{"formula": "cubic BaO3Zr", "sg": "Pm-3m", "xc": "r2SCAN", "volume per atom [Å3/atom]": 14.9, "experiment": "volume 14.73 Å³/atom (diffraction)"}
{"formula": "CeGe4Ir4Sr", "sg": "P4/mmm", "xc": "r2SCAN", "calculated density [g/cm³]": 11.49, "energy relative to the most stable decomposition products [meV atom⁻¹]": 23, "cohesion energy [eV atom⁻¹]": 5.74, "electronic density of states at the Fermi level N(EF) [per eV per atom]": 0.39}
{"formula": "MoTa7 (041)", "sg": "Cmmm", "xc": "r2SCAN", "remark": "on (041), with the saddle 0.64 eV below the gas", "dissociative adsorption barrier of gas-phase H2O (r2SCAN) [eV]": 0.00}
{"formula": "AgAu2Ca2", "sg": "Immm", "xc": "r2SCAN", "calculated density [g/cm³]": 8.25, "energy relative to the most stable decomposition products [meV atom⁻¹]": 21, "cohesion energy [eV atom⁻¹]": 3.44, "electronic density of states at the Fermi level N(EF) [per eV per atom]": 0.41}
{"formula": "LaLiO8W2", "sg": "P-1", "xc": "HSE06", "theoretical VBM–CBM gap [eV]": 5.06}
{"formula": "As2Ba2O8Pb", "sg": "R-3m", "xc": "PBEsol", "net magnetization [μB/atom]": 0.00}
{"formula": "CaZrN2", "sg": "R-3m", "xc": "LDA", "E_form [eV atom⁻¹]": -1.88}
{"formula": "Al19Fe5Y3", "sg": "Cmcm", "xc": "r2SCAN", "maximum on-site magnetic moment [μ_B]": 1.85, "magnetization [T]": 0.00, "spin polarization ratio at the Fermi energy (absolute value) [%]": 0.00, "magnetic energy difference ΔE = E_other − EFM (lowest-energy other order) [meV per magnetic atom]": -37}
{"formula": "KO8Se2Y", "sg": "I-4", "xc": "r2SCAN", "net magnetization [μB/atom]": 0.00}
{"formula": "CdMgTe4Zn2 (102)", "sg": "I-42m", "xc": "r2SCAN", "ionization potential [eV]": 5.62}
{"formula": "MnPd4 (310)", "sg": "I4/m", "xc": "r2SCAN", "work function φ [eV]": 4.76}
{"formula": "Rb3SbSe3 (100)", "sg": "P213", "xc": "band alignment in G0W0 (on r2SCAN's bands)", "remark": "about 0.7 eV less on a face of like energy", "G0W0 driving force for photocatalytic hydrogen evolution at pH 7 [eV]": 2.80}
{"formula": "AgAu3S2 (11-23)", "sg": "R-3m", "xc": "r2SCAN", "remark": "perhaps lowered by a distortion", "surface formation energy [J/m2]": 0.34}
{"formula": "BiCaIS2", "sg": "C2/m", "case": "share: 16", "xc": "PBE0 with 16% exact exchange", "band gap calculated using PBE0 with 16% Hartree–Fock exchange [eV]": 2.47}
{"formula": "Ni31Si12", "sg": "P321", "case": "interstitial Be", "xc": "r2SCAN", "remark": "with one Ni atom pushed out of its site, with the framework broken", "Be–host binding energy for a single guest atom [eV]": 0.19}
{"formula": "Rb2Sb2Si", "sg": "Ibam", "xc": "r2SCAN", "calculated density [g/cm³]": 3.72, "energy relative to the most stable decomposition products [meV atom⁻¹]": 44, "cohesion energy [eV atom⁻¹]": 2.67}
{"formula": "sillenite Bi12O20Si", "xc": "r2SCAN", "ε_STH − ε_VBM [eV]": 0.80, "self-trapping energy EST of a hole [eV]": 0.212}
{"formula": "Cd5S4Te", "sg": "I-4m2", "xc": "HSE06", "theoretical Eg^dir [eV]": 1.43, "experiment": "CdS0.8Te0.2 (alloy, wurtzite, P63mc): optical gap 2.0 eV (film, direct allowed transition, optical transmission)"}
{"formula": "chalcopyrite-type GeP2Zn (101)", "xc": "r2SCAN", "surface formation energy [J/m2]": 0.94}
{"formula": "Ca2Eu2In2N (112)", "sg": "I41/amd", "xc": "r2SCAN", "surface formation energy [J/m2]": 0.77}
{"formula": "Cu2GeTe3", "sg": "Imm2", "xc": "HSE06 with spin-orbit coupling", "theoretical VBM–CBM gap [eV]": 0.00}
{"formula": "BrLaO", "sg": "P4/nmm", "xc": "r2SCAN+U ΔSCF, scaled to measurement", "energy of the first 4f→5d absorption band of Ce³⁺ [eV]": 3.40, "emission energy Eem of the 5d → 4f transition of Ce³⁺ [eV]": 3.10}
{"formula": "Co16Si15As", "sg": "Fm-3m", "xc": "r2SCAN", "volume per atom [Å3/atom]": 10.7}
{"formula": "Co4Ta2O9", "sg": "P-3c1", "xc": "r2SCAN", "E_form [eV atom⁻¹]": -2.04}
{"formula": "B2MgO4", "sg": "Pbcn", "case": "V_B[0], B-rich", "xc": "r2SCAN", "energy of formation [eV]": 8.99}
{"formula": "MnFe4SiB2", "sg": "I4/mcm", "xc": "r2SCAN", "calculated density [g/cm³]": 6.90, "energy relative to the most stable decomposition products [meV atom⁻¹]": 30, "cohesion energy [eV atom⁻¹]": 5.14, "electronic density of states at the Fermi level N(EF) [per eV per atom]": 0.49}
{"formula": "CuNa2Se4Ta (013)", "sg": "Fddd", "xc": "r2SCAN", "remark": "perhaps lowered by a distortion", "surface formation energy [J/m2]": 0.11}
{"formula": "GaAl3Sb4", "sg": "P-43m", "case": "Pt on Al's site", "xc": "the study of a defect (r2SCAN+rVV10, against HSE06's band edges)", "E_f(defect) at EF = (EV + EC)/2 for the most favorable chemical potentials [eV]": 2.86}
{"formula": "B2Fe5Ge", "sg": "I4/mcm", "xc": "r2SCAN", "net magnetization [μB/atom]": 1.46}
{"formula": "TiV2O4", "sg": "P-1", "case": "element: O", "xc": "r2SCAN+U", "E_f(V_O) at the surface [eV]": 5.64}
{"formula": "AlTi15N16", "sg": "Im-3m", "xc": "r2SCAN", "net magnetization [μB/atom]": 0.00}
{"formula": "PrPd5Al2", "sg": "I4/mmm", "xc": "r2SCAN", "volume per atom [Å3/atom]": 16.4}